formula & symmetry & case & functional & remark & result & experimental value \\
\hline
silver bismuthate & R$\bar{3}$, no. 148 & (0001)-plane biaxial strain: -1.6% & PBEsol & - & perpendicular strain ε$_{⊥}$ along the (0001) normal 2.778 % & - \\
HfTi2ZrSi4 & Pmmm & - & PET-OMAD-S (machine-learned potential) & without LO-TO splitting & highest Γ-point phonon frequency 362 cm⁻¹ & - \\
Au & Fm-3m & - & PBEsol & - & C$_{44}$ 38.11 GPa; ν$_{VRH}$ 0.429; isotropic aggregate V$_{P}$ 3.316 km s⁻¹; transverse acoustic velocity v$_{T}$ in polycrystalline form 1.166 km s⁻¹; θ$_{D}$ from the mean sound velocity 152.7 K & C44 42 GPa (cubic, single crystal, 296.5 K), Poisson's ratio 0.42 (hard drawn), longitudinal speed of sound 3240 m/s (293 K, hard-drawn), transverse speed of sound 1200 m/s (293 K, hard-drawn), Debye temperature 175 K (Bloch-Grüneisen fit to resistivity) \\
W$_{3}$Mo$_{2}$N$_{5}$ & P$\bar{6}$m2, no. 187 & uniaxial strain ε = +0.8% along [11$\bar{2}$0] & LDA & - & near-Fermi-level density of states (DOS, window half-width ≈ 0.2 eV) 0.551 states/eV per atom & - \\
CaZn$_{3}$O$_{4}$ & R3m, no. 160 & uniaxial strain ε = -3.6% along [11$\bar{2}$0] & PBE & - & reciprocal of the direction-averaged inverse hole effective mass 1.101 m₀ & - \\
La2RuAlO6 & P4/mmm & at 9 GPa & PBEsol & - & lattice constant a 3.807 Å; c 7.596 Å; mass per unit volume 7.569 g cm⁻³; mean nearest-neighbour distance 2.032 Å; shortest bond length from Al to its first coordination sphere 1.818 Å; maximum distance from Al to its first-shell neighbors 1.904 Å & - \\
CsCuO & Cmcm, no. 63 & - & PBEsol & doubtful & average ε$_{∞}$ 4.245; mean long-wavelength refractive index 2.060 & - \\
Fe$_{5}$Co$_{2}$MnNi$_{2}$ & P4/mmm, no. 123 & uniaxial strain ε = -2% along [100] & PBEsol & - & near-Fermi-level density of states (DOS, window half-width ≈ 0.2 eV) 1.236 states/eV per atom; spin polarisation of the electronic states near the Fermi level -42.53 %; largest atomic spin magnetic moment 2.672 μ_B; strain energy E$_{s}$ 0.398 meV/atom; uniaxial stress (tension positive) -0.332 GPa & - \\
BeCd$_{2}$MgSe$_{4}$ & Pmm2, no. 25 & - & PET-OMat-S (machine-learned potential) & - & Voigt–Reuss–Hill shear modulus 19.99 GPa; E$_{VRH}$ 52.83 GPa & - \\
NaLiTa$_{2}$O$_{6}$ & Pmm2, no. 25 & - & PBE & - & calculated band gap 2.22 eV & - \\
V3TaNb2C6 & P-6 & - & PBEsol & - & cell volume per atom 11.1 A^3/atom & - \\
MgSiSb$_{2}$ & R3m, no. 160 & - & PBE+D3(BJ) & - & calculated band gap 0.00 eV & - \\
Sc2Nb2CN3 & R-3m & -2% biaxial strain in the (0001) plane & PBEsol & - & cell volume per atom 10.8 A^3/atom & - \\
CdHg2Zn2S5 & Imm2 & - & PET-MAD-S 1.6 (machine-learned potential) & without LO-TO splitting & highest Γ-point phonon frequency 313 cm⁻¹ & - \\
n = 3 Ruddlesden–Popper Sr$_{4}$Ti$_{3}$O$_{10}$ & - & - & rigid-ion Morse (force field) & - & cell volume per atom 12.8 A^3/atom & - \\
WMoO6 & P21 & +3% uniaxial strain along [010] & PBEsol & doubtful & shortest bond length from W to its first coordination sphere 1.771 Å; maximum distance from W to its first-shell neighbors 2.158 Å & - \\
YScIn$_{2}$N$_{4}$ & Cm, no. 8 & +4.5% shear deformation between [001] and [010] & GLLB-SC & - & conduction-band effective mass 0.19 m₀ & - \\
AgHgAsTe$_{3}$ & Cc, no. 9 & - & r2SCAN+D3(BJ) & - & conduction-band effective mass 0.34 m₀ & - \\
Zn$_{2}$BiBr & R3m, no. 160 & - & r2SCAN+D3(BJ) & doubtful: it includes the strain energy of another functional's geometry & formation energy from the elements -0.19 eV/atom & - \\
Au3In & Pmmn & - & PBE & - & cell volume per atom 18.9 A^3/atom & volume 17.98 Å³/atom (diffraction) \\
ZrSi$_{4}$GeN$_{8}$ & I$\bar{4}$, no. 82 & (001)-plane biaxial strain: +1.6% & PBE & - & calculated minimum direct band gap 2.125 eV & - \\
MnP-type PdSi & Pnma & +1.5% biaxial strain in the (001) plane & PBE & - & lattice constant a 5.701 Å; b lattice parameter 3.512 Å; c 6.095 Å; mass per unit volume 7.321 g cm⁻³; mean nearest-neighbour distance 2.466 Å; shortest bond length from Si to its first coordination sphere 2.466 Å & PdSi (Pnma): a = 5.599, b = 3.381, c = 6.133 Å (diffraction, on the paper's own axes); unstrained PdSi (MnP type, Pnma): density 7.693 g/cm³ (X-ray density) \\
Mg$_{2}$GeSiO$_{6}$ & R3, no. 146 & (0001)-plane biaxial strain: +1% & HSE06@PBE & - & calculated minimum direct band gap 6.325 eV & - \\
SrMg2CO & P3m1 & -2.4% biaxial strain in the (10-10) plane, other dimensions held & PBEsol & - & mean nearest-neighbour distance 2.282 Å; shortest bond length from Mg to its first coordination sphere 2.195 Å; maximum distance from Mg to its first-shell neighbors 2.233 Å & - \\